Simulation summary

1. SbPbBiO6 (P312): PBE0@PBE (remark: doubtful) calculated maximum bandgap in the neighbourhood of the Fermi energy 2.575 eV
2. WMo2ReS8 (Pmm2), Bi(Mo) defect (site 2 of 2), site fraction 1/4: PBE+D3(BJ) length of lattice vector a 3.283 Å, b-axis length 11.74 Å, cell parameter along the c axis 5.638 Å, average distance from the impurity site to the 6 nearest atoms 2.626 Å, ΔV/V (per-atom volumes) 5.225 %
3. Ga$_3$Pt$_2$ (P$\bar{3}$m1, No. 164), (0001)-oriented surface, slab thickness = 21.0 Å: DFT-PBEsol mean nearest-neighbour distance 2.544 Å, distance between the top and bottom atomic planes of the slab 19.27 Å, separation of the closest pair of atoms 2.487 Å
4. BaSrO2 (R-3m), (11-20) surface, 3.8 Å film: HSE06@PBE calculated minimum direct band gap 3.227 eV
5. SrIn2, (10-10) film, about 9 Å thick, with Bi for the outermost In: DFT-PBEsol (remark: doubtful) near-Fermi-level density of states (DOS, window half-width ≈ 0.2 eV) 0.363 states/eV per atom
6. GaInSe$_2$, neutral vacant Se site (next to 3 In) in a sheet, in-plane strain ε$_{xx}$ = ε$_{yy}$ = +2%, 36 atoms per cell, elemental reference states: PBE+D3 (remark: doubtful: it includes the strain energy of another functional's geometry) E$_f$ 1.90 eV
7. C$_2$Ge$_3$Si$_4$Sn (Cm, No. 8), (010)-oriented surface, slab thickness = 3.6 Å: DFT (r2SCAN) (remark: doubtful: it includes the strain energy of another functional's geometry) surface energy per unit area 0.93 J/m2
8. zirconium diselenide (ZrSe$_2$) (Pca2$_1$, No. 29), (100)-oriented surface, slab thickness = 6.7 Å: HSE06@PBE calculated minimum direct band gap 1.732 eV; vs observed: bulk ZrSe2 (P-3m1): smallest direct gap = 1.61 eV
9. HfZrTi6Si8 (Cmmm): WC near-Fermi-level density of states (DOS, window half-width ≈ 0.4 eV) 0.576 states/eV per atom
10. W2HfSnS8 (Pmm2): PBE+D3(BJ) average distance between Hf and its 6 nearest neighbours 2.549 Å
11. N$_2$TiW$_2$Zr (Amm2, No. 38): DFT-PBE calculated bandgap 0.00 eV
12. Hf$_4$SSe$_{11}$Zr$_2$, ultrathin sheet: DFT (r2SCAN) calculated bandgap 0.79 eV